First-principles data

AlRh8 [No. 139] by PET-OMAD-S (machine-learned potential) => E_f -0.19 eV per atom
Ta3Al2C [P4132] by HSE06 => E_f -0.58 eV per atom
hexagonal HfB2 by PET-OMat-S (machine-learned potential) => E_f -1.00 eV per atom; vs experimental value: formation enthalpy = -319.6 kJ/mol (298 K, vapour pressure)
AuMgO2 [No. 65] by HSE06 (remark: doubtful: it includes the strain energy of another functional's geometry) => E_f -1.35 eV per atom
In3AlGe4O14 [No. 166] by TM => E_f -1.88 eV per atom
normal spinel Ga2MgO4 by LDA (remark: doubtful: it includes the strain energy of another functional's geometry) => E_f -2.48 eV per atom
RuTa2Si2 [No. 12] by r2SCAN-L (remark: doubtful: it includes the strain energy of another functional's geometry) => E_f -0.47 eV per atom
RbCs3Te2Cl8Br4 [No. 115] by PET-MAD-S 1.6 (machine-learned potential) => E_f -1.48 eV per atom
AtBr3 [No. 36] by SCAN+rVV10 => E_f -0.46 eV per atom
Rh3Ti [No. 194] by PBEsol => E_f -0.62 eV per atom
PdPt2Ge4 [P2/m] by MACE-MPA-0 (machine-learned potential) => E_f -0.36 eV per atom
Al2AuAg7Sb [No. 8] by r2SCAN+rVV10 (remark: doubtful: it includes the strain energy of another functional's geometry) => E_f -0.03 eV per atom
Ni4ZrHf2Ge2Si2 [No. 44] by HSE06 => E_f -0.85 eV per atom
Zr3Ti2O5 [C2/m] by vdW-DF (remark: doubtful: it includes the strain energy of another functional's geometry) => E_f -2.65 eV per atom
Ga4Al2P3As3 [P-4m2] by vdW-DF3-opt2 (remark: doubtful: it includes the strain energy of another functional's geometry) => E_f -0.42 eV per atom
Ni2MgH3 [No. 64] by HSE06 (remark: doubtful: it includes the strain energy of another functional's geometry) => E_f -0.25 eV per atom
GaAlIn2S3Se, free-standing 2D crystal by r²SCAN => E_f -0.77 eV per atom
Cu2Co [No. 187] by r2SCAN+rVV10 (remark: doubtful: it includes the strain energy of another functional's geometry) => E_f 0.09 eV per atom
AlAg [No. 176] by HSE06 (remark: doubtful: it includes the strain energy of another functional's geometry) => E_f 0.00 eV per atom
Cd5S2Se2Te [No. 8] by SCAN+rVV10 (remark: doubtful: it includes the strain energy of another functional's geometry) => E_f -0.65 eV per atom
SnY2N [No. 194] by vdW-DF3-opt2 (remark: doubtful: it includes the strain energy of another functional's geometry) => E_f -1.34 eV per atom
CuAg5 [No. 164] by SevenNet-0 (machine-learned potential) => E_f 0.05 eV per atom
TiHfSiGeO8 [No. 44] by BEEF-vdW => E_f -2.62 eV per atom
Ti4C3O [No. 166] by MACE-MPA-0 (machine-learned potential) => E_f -1.41 eV per atom